{"compound": "BaCu6CdIn6O14", "space_group": "R-3", "method": "HSE06 hybrid DFT", "total magnetic moment per atom [μ_B/atom]": 0.0}
{"compound": "orthorhombic Ba2 Cs1 Hf2 O12 Rb1 Ta2", "space_group": "Cmcm", "method": "r2SCAN meta-GGA", "total magnetic moment per atom [μ_B/atom]": 0.0}
{"compound": "orthorhombic Ga1 Pt3 Si5", "space_group": "Imm2", "method": "r2SCAN meta-GGA", "total magnetic moment per atom [μ_B/atom]": 0.0}
{"compound": "rhombohedral As2 S1 Te2", "space_group": "R-3m", "method": "r2SCAN+rVV10", "mean atomic volume [A^3/atom]": 26}
{"compound": "Ni26Pt4Au2GaGe30B", "space_group": "Pm", "system": "(011) surface, slab: large", "method": "r2SCAN meta-GGA", "H2O adsorption energy using the regularized-restored SCAN (r²SCAN) functional [eV]": -0.67, "NH3 adsorption energy using the regularized-restored SCAN (r²SCAN) functional [eV]": -1.10, "r²SCAN relative adsorption energy ΔΔE_ads(H2O − NH3) [eV]": 0.43}
{"compound": "orthorhombic As1 S2 Sb1 Se1", "space_group": "Pnma", "method": "r2SCAN+D4", "density ρ [g/cm3]": 4.48, "energy relative to competing phases [meV/atom]": 26}
{"compound": "Ni3CuN", "space_group": "Pm-3m", "system": "compare: elements", "method": "RPBE", "volume calculated with the RPBE functional [A^3/atom]": 10.76, "RPBE formation energy [eV per atom]": 0.067, "maximum atomic moment m_max at the RPBE level [μ_B]": 0.25}
{"compound": "orthorhombic Ca1 Cu1 Na1 Si1", "space_group": "Pmn2_1", "method": "r2SCAN meta-GGA", "mean atomic volume [A^3/atom]": 24}
{"compound": "InAlP2", "space_group": "Pna21", "method": "evGW0 from r2SCAN", "Eg^dir (evGW₀) [eV]": 2.85, "experiment": "Al0.5In0.5P (alloy, F-43m): smallest direct gap = 2.69 eV (film, 5 K)"}
{"compound": "monoclinic Cd1 Ge2 Li4 Se6 Te1", "space_group": "Cc", "method": "r2SCAN meta-GGA", "calculated energy band gap [eV]": 2.2}
{"compound": "monoclinic AlSCl7 (trichlorosulfonium tetrachloroaluminate)", "space_group": "Pc", "method": "r2SCAN+rVV10", "total magnetic moment per atom [μ_B/atom]": 0.0}
{"compound": "tetragonal Be2 C2 Si1", "space_group": "P4_2/nmc", "system": "(101) slab", "method": "r2SCAN meta-GGA", "specific surface energy [J m-2]": 1.9}
{"compound": "rhombohedral Li1 N5 Ta2 Ti2", "space_group": "R-3m", "method": "r2SCAN meta-GGA", "density ρ [g/cm3]": 8.87, "energy relative to competing phases [meV/atom]": 120, "energy of cohesion [eV per atom]": 6.56, "density of states at the Fermi energy [per eV per atom]": 0.20}
{"compound": "cubic Mo1 Os1 Ta2", "space_group": "Fm-3m", "method": "r2SCAN meta-GGA", "total magnetic moment per atom [μ_B/atom]": 0.0}
{"compound": "orthorhombic Ba3 Si1", "space_group": "Cmcm", "method": "r2SCAN+rVV10", "total magnetic moment per atom [μ_B/atom]": 0.0}
{"compound": "tetragonal Ag1 Al2 Cu1 Te4", "space_group": "I-4", "system": "(102) slab", "method": "r2SCAN+rVV10", "specific surface energy [J m-2]": 0.5}
{"compound": "orthorhombic Au5 Ba3 Mg1", "space_group": "Pnma", "method": "r2SCAN meta-GGA", "formation enthalpy [eV per atom]": -0.7}
{"compound": "monoclinic Ca2Ta2O7 (calcium pyrotantalate)", "space_group": "P2_1", "method": "r2SCAN meta-GGA", "mean atomic volume [A^3/atom]": 13, "experiment": "Ca2Ta2O7 (Fd-3m): volume = 12.67 Å³/atom (diffraction)"}
{"compound": "orthorhombic Al18 Hf3 Mg1 Zn2", "space_group": "Pmm2", "method": "r2SCAN meta-GGA", "formation enthalpy [eV per atom]": -0.2}
{"compound": "CaMo3S4", "space_group": "P-1", "system": "neutral S vacancy, S-rich", "method": "r2SCAN meta-GGA", "formation enthalpy [eV]": 3.7}
{"compound": "orthorhombic As1 Ga2 Ge1 P3 Zn1", "space_group": "Cmc2_1", "method": "r2SCAN meta-GGA", "total magnetic moment per atom [μ_B/atom]": 0.0}
{"compound": "Mn3Po(SeO3)8", "space_group": "P-1", "method": "HSE06 hybrid DFT", "mean atomic volume [A^3/atom]": 16}
{"compound": "rhombohedral Ba3 Se2 Sr1 Te2", "space_group": "R-3m", "system": "(01-18) slab", "method": "the study of adsorption in HSE06 (starting from r2SCAN+rVV10's structures)", "E_ads(S) from HSE06 [eV]": 0.32}
{"compound": "trigonal Cu9 Li17 Na1 Sn9", "space_group": "P3m1", "method": "r2SCAN+rVV10, with faces that a learned potential relaxed and DFT didn't", "E_f (5 nm NP, from slabs relaxed by MLIP, not DFT) [eV per atom]": -0.220}